First-principles data

crystal; space group; system; method; remark; result; observed
Ga6Sn; P4/nbm; (101) surface, 9.4 Å film; HSE06; -; DOS within ~0.2 eV of EF 0.371 states/eV per atom; -
fluorite-type PtSn2; Fm-3m; Nb_Pt, substitution level 1/8; r2SCAN; -; DOS within ~0.4 eV of EF 0.413 states/eV per atom; -
Cu2 Lu1 O2 Sc1 Se2; P4mm; Vac_Lu^0, 32 atoms per supercell, pure elements as reference; HSE06; doubtful: it includes the strain energy of another functional's geometry; defect formation enthalpy ΔHf 8.96 eV; -
Mo2 Ti3; R-3m; -; EAM (force field); -; volume 16.8 Å3/atom; -
As1 Cu2 O4; I4_1/amd; -; r2SCAN; -; "DOS within ~0.4 eV of EF 0.296 states/eV per atom; spin polarization near EF -99.00 %; max. atomic spin moment ms 0.391 μB"; -
η-Fe5Si3; -; Ir_Fe (8-fold site), substitution level 1/20; PBEsol+DMFT; -; "maximum PM-phase persistent d-shell moment 1.217 μB; largest unscreened (instantaneous) d-shell local moment 2.049 μB"; -
C1 Ge1 Si1; P1; Si_Ge^0 (site 1 of 4), cell size N_atoms = 48; HISS; -; DOS within ~0.4 eV of EF 0.088 states/eV per atom; -
Li2 S1; Pnma; (010) facet, t_film = 3.8 Å; SevenNet-0+D3(BJ) (machine-learned potential); -; γ_surf 0.73 J/m²; -
purple gold (AuAl2); -; (311) facet, t_film = 12.7 Å; HSE06; -; work function φ 4.64 eV; -
O4 Sn2 Ti1; P4_2/mbc; Se_Sn, substitution level 1/8; PBEsol+U; -; "computed largest Eg near the Fermi energy 0.725 eV; computed highest occupied to lowest unoccupied eigenvalue gap 0.725 eV"; undoped O4 Sn2 Ti1 (P42/mbc): band gap = 1.5 eV (powder, surface photovoltage spectroscopy)
Cu1 Ta5 W4; P4/mmm; (110) facet, t_film = 6.8 Å; LDA; -; DOS within ~0.2 eV of EF 0.994 states/eV per atom; -
Cl6 Pb2 Pd1; P2_1/c; (001) facet, t_film = 8.1 Å; PBEsol; -; ionization energy 6.56 eV; -
Au2 Bi1 Sr2; Cmmm; (110) facet, t_film = 9.0 Å; r2SCAN; -; DOS within ~0.2 eV of EF 0.296 states/eV per atom; -
MgZr3Rh4; R-3m; (11-20) surface, 6.8 Å film; r2SCAN; -; DOS within ~0.2 eV of EF 0.657 states/eV per atom; -
FeCo6Ga5; Cmmm; (010) surface, 6.0 Å film; r2SCAN; doubtful: it includes the strain energy of another functional's geometry; γ_surf 1.52 J/m²; -
Ag1 Cl3 Na2; I4/mmm; (100) facet, t_film = 7.8 Å; HSE06; -; electron affinity (EA) 2.38 eV; -
TiAl3-type VPt3; -; Zr_Pt (site 2 of 2), substitution level 1/27; AM05; doubtful: it includes the strain energy of another functional's geometry; energy of substitution -1.03 eV; -
Mg1 O3 Zn2; P-3m1; Vac_Zn^0, 24 atoms per supercell, pure elements as reference; MACE-MPA-0+D3(BJ) (machine-learned potential); -; defect formation enthalpy ΔHf 4.03 eV; -
Mo1 Pt3 Ru3 Ta1; P-6m2; Pd_Pt, substitution level 1/9; TM; -; DOS within ~0.4 eV of EF 0.629 states/eV per atom; -
Hf4 Ni1 Pd7 Sn4; P-43m; -; r²SCAN+rVV10; -; computed band gap Eg 0.00 eV; -
Cl1 H2 Li1 O1; Pmma; Se_Cl, substitution level 1/8; HSE06; -; "computed largest Eg near the Fermi energy 3.379 eV; computed highest occupied to lowest unoccupied eigenvalue gap 1.854 eV; total spin magnetic moment of the cell 1 μB; max. atomic spin moment ms 0.479 μB"; -
monoclinic double perovskite Sr2ScNbO6; -; (010) facet, t_film = 8.5 Å; rev-vdW-DF2; -; ionization energy 6.11 eV; -
Co2HfSiGe; Cmcm; -; SevenNet-l3i5 (machine-learned potential); -; "S-wave velocity of the polycrystalline material 2.219 km/s; elastic-constant Debye temperature TD 309.9 K"; -
Sb1 Ti3; I4/mcm; (101) facet, t_film = 9.3 Å; r²SCAN+SOC; -; computed band gap Eg 0.00 eV; bulk Sb1 Ti3 (phase not stated): band gap = 0 eV (a metal, no gap)
As2 B1 Ga2 Sb1; Imm2; (100) facet, t_film = 7.8 Å; HSEsol+SOC; -; ionization energy 5.45 eV; -
CoPt3Ni2Al6; C2/m; -; HISS; -; "total spin magnetic moment of the cell 3.573 μB; max. atomic spin moment ms 1.774 μB"; -
K4I3Cl; Pm-3m; -; LDA; -; "mean electronic dielectric constant ε∞ 2.953; isotropically averaged refractive index n(λ → ∞) 1.718; birefringence Δn (ne − no) 0.000"; -
Br4 I1 Tl5; C2/m; (100) facet, t_film = 6.8 Å; MACE-MPA-0 (machine-learned potential); -; γ_surf 0.17 J/m²; -
Ba1 H4 Ti1; R-3m; Vac_H^0 (9-fold site), cell size N_atoms = 42; optB86b-vdW; doubtful: the cells may differ in a second way, such as a distortion that only some of them made, so their differences needn't come from the stated change; DOS within ~0.4 eV of EF 0.350 states/eV per atom; -
D03 Fe3Ga; -; Bi_Ga, substitution level 1/8; r2SCAN; -; "DOS within ~0.4 eV of EF 0.754 states/eV per atom; spin polarization near EF -55.84 %; total spin magnetic moment of the cell 61.07 μB; max. atomic spin moment ms 2.747 μB"; -
Ti3TaC2; R-3m; Ge substituting for C (next to 6 Ti), 1 in 8; HSE06; -; energy of substitution 3.79 eV; -
Pd4 Ru3; C2/m; -; r2SCAN; -; E_f 0.15 eV atom⁻¹; -